| Formula | Symmetry | Case | measured | Functional | Remark | V/N [Å³ per atom] |
|---|---|---|---|---|---|---|
| Sr2ZrSnO6 | I4/m | (110) in-plane biaxial strain of +2% | - | PET-OMat-S (machine-learned potential) | - | 14.4 |
| CaMg2Bi2 | P-3m1 | - | volume 29.57 Å³/atom (173 K, diffraction) | r2SCAN | - | 30.1 |
| AlPS4 | I222 | - | AlPS4 (P222): volume 23.99 Å³/atom (diffraction) | PBE+D3(BJ) | - | 23.6 |
| B20 RuGe | - | - | - | PET-MAD-S 1.6 (machine-learned potential) | - | 14.4 |
| rock-salt PbSe | Fm-3m | - | volume 28.45 Å³/atom (120 K, diffraction) | PBE | - | 30.0 |
| SrRu2As2 | I4/mmm | -3% uniaxial strain along [100] | - | LDA | - | 18.6 |
| Mg3P2 | Pn-3m | - | volume 20.75 Å³/atom (diffraction) | LDA | - | 21.4 |
| KCaCO3F | P-6m2 | (0001) in-plane biaxial strain of -2% | unstrained KCaCO3F (P-6m2): volume 14.34 Å³/atom (295 K, diffraction) | PBE | - | 14.4 |
| PtIrGe2 | Pmc2_1 | (001) in-plane biaxial strain of -0.8% | - | PBEsol | - | 15.6 |
| Sn2Si3Ge5 | Imm2 | (001) in-plane biaxial strain of -2% | - | PBE | - | 24.2 |
| InAuP2O6 | C2 | - | - | PBE+D3(BJ) | - | 13.2 |
| Mg3ZnO4 | R3m | (0001) in-plane biaxial strain of +1% | - | PBE | - | 10.0 |
| DyGdPt | Pnma | - | - | PBE+U | - | 25.7 |
| C40 HfSn2 | - | - | - | PET-OMat-S (machine-learned potential) | - | 22.8 |
| HgZn2Te3 | P6_3mc | - | - | PBE | - | 32.2 |
| TiSi2C3 | P3m1 | 20 GPa | - | PET-MAD-S 1.6 (machine-learned potential) | - | 9.9 |
| δ-NbN | - | 7.5 GPa | NbN (Fm-3m) at ambient pressure: volume 10.57 Å³/atom (diffraction) | PBE | - | 10.6 |
| Pb3Se2Te | P-3m1 | -1.5% biaxial strain in the (0001) plane | - | PBEsol | - | 29.5 |
| Si7C | P-43m | +1% [001] uniaxial strain | - | PBE | - | 17.7 |
| Pb3Ge2Te5 | R-3m | +1% biaxial strain in the (10-10) plane | - | PET-OMat-S (machine-learned potential) | - | 32.3 |
| ScCu2InO4 | C2/m | - | - | PBEsol | - | 13.2 |
| BiIn3O6 | R3 | (0001) in-plane biaxial strain of +1% | - | LDA | - | 13.5 |
| NiMn2SnO6 | R3 | - | - | BLYP | not the ground state | 11.3 |
| Cd2Mn2O7 | Fd-3m | - | - | MACE-MPA-0 (machine-learned potential) | - | 11.4 |
| La2Ag3Pd3Al4 | Amm2 | (100) in-plane biaxial strain of -1.6% | - | PBE | - | 19.2 |
| W2Cr5N7 | P-6m2 | - | - | PET-OMat-S (machine-learned potential) | - | 8.9 |
| ScPb2TaO6 | Pmm2 | (001) in-plane biaxial strain of +0.5% | - | PBEsol | - | 13.6 |
| VRuSi | F-43m | - | - | PBE | - | 15.6 |
| SiO2 | Fd-3m | +3.6% uniaxial strain along [001] | unstrained SiO2 (Fd-3m): volume 15.04 Å³/atom (diffraction) | Vashishta (force field) | - | 17.4 |
| WMo | Cmmm | - | - | PBE | - | 15.9 |
| LaOBiS2 | P4/nmm | -0.75% uniaxial strain along [110] | - | PBE+D3(BJ) | - | 22.4 |
| Y3Sc4N7 | C2/m | C2/m atomic arrangement with 43% mixed pairs | - | PET-OMAD-S (machine-learned potential) | - | 12.5 |